WMoSe4 (space group P-6m2) by PBE0@PBE => calculated band gap 1.85 eV; vs observed: Mo0.5W0.5Se2 (monolayer, P63/mmc): optical gap 1.63 eV (monolayer, 12 K, photoluminescence)
zircon-type lutetium vanadate(110) surface (space group I4_1/amd), 5.0-Å-thick slab by hybrid DFT (HSE06) => calculated band gap 4.65 eV; vs observed: bulk LuVO4 (I41/amd): band gap 3.76 eV (optical absorption)
tetragonal CsAgCl2 by GW (G0W0 from PBE) => calculated band gap 4.04 eV; vs observed: CsAgCl2 (Cmcm): band gap 4.17 eV (powder, UV-vis absorption)
WMoO6 (space group Pm) by HSE06@PBE => calculated band gap 3.05 eV
Nb2S5(100) surface (space group C2), 7.8-Å-thick slab by DFT (PBE) => calculated band gap 1.03 eV
B2NP (space group R3m), (11-20) surface, 8.6 Å film by HSE06@PBE => calculated band gap 1.09 eV
zinc silicon nitride(11-20) surface (space group R3m), 4.6-Å-thick slab by DFT (PBEsol) => calculated band gap 1.07 eV
Ag2ZnSnO4 (space group C2/m) by hybrid DFT (HSE06) => calculated band gap 1.51 eV
ScAlN2(110) surface (space group P4/mmm), 10.7-Å-thick slab by DFT (r2SCAN) => calculated band gap 1.74 eV
Ca2Cl3Br(11-20) surface (space group P-6m2), 11.8-Å-thick slab by revPBE+D3(BJ) => calculated band gap 4.33 eV
aluminium arsenide, slab cut parallel to the (110) plane, thickness ≈ 14 Å, N substituted for the outermost As by PBEsol+D3(BJ) => calculated band gap 0.00 eV
Si3GeC2O4 (space group C2) by optB88-vdW => calculated band gap 2.33 eV
VNbN2(110) surface (space group Cmc2_1), 7.9-Å-thick slab by DFT (LDA) => calculated band gap 0.00 eV
In2TeSe (space group Cm), nanosheet, 2-layer by HSE06@PBE => calculated band gap 1.54 eV
CaZn2As2 (space group P-3m1) by HSE06@PBE => calculated band gap 1.08 eV
MgHg3ZnTe5(100) surface (space group Imm2), 4.5-Å-thick slab by DFT (PBEsol) => calculated band gap 1.51 eV
Cs2TlGaCl3F3 (space group R3m) by DFT (PBE) => calculated band gap 1.33 eV
Al7BN8 (space group P3m1) by HSE06@PBE => calculated band gap 5.25 eV
TaNbMo2S8, nanosheet by DFT (PBE) => calculated band gap 0.00 eV
MnP-type PdSn(010) surface, 7.9-Å-thick slab by DFT (r2SCAN) => calculated band gap 0.00 eV; vs observed: bulk PdSn (B31, Pnma): band gap 0 eV (a metal, no gap)
LiInSe2 (space group Pna21), (010) surface, 4.3 Å film by r2SCAN+rVV10 => calculated band gap 2.58 eV; vs observed: bulk LiInSe2 (Pna21): band gap 2.85 eV
SnO2 (space group P3121), (10-10) surface, 7.6 Å film by PW91 => calculated band gap 1.38 eV; vs observed: bulk SnO2 (rutile, P42/mnm): band gap 3.5 eV
Bi4S3Te3 (space group Cm), nanosheet, 1 layer thick by PBE+D3(BJ) => calculated band gap 1.07 eV; vs observed: bulk Bi2Te1.5S1.5 (alloy, R-3m): band gap 0.2 eV (ARPES at 10-80 K)
YScInN3 (space group Imm2), (010) surface, 9.4 Å film by hybrid DFT (HSE06) => calculated band gap 2.34 eV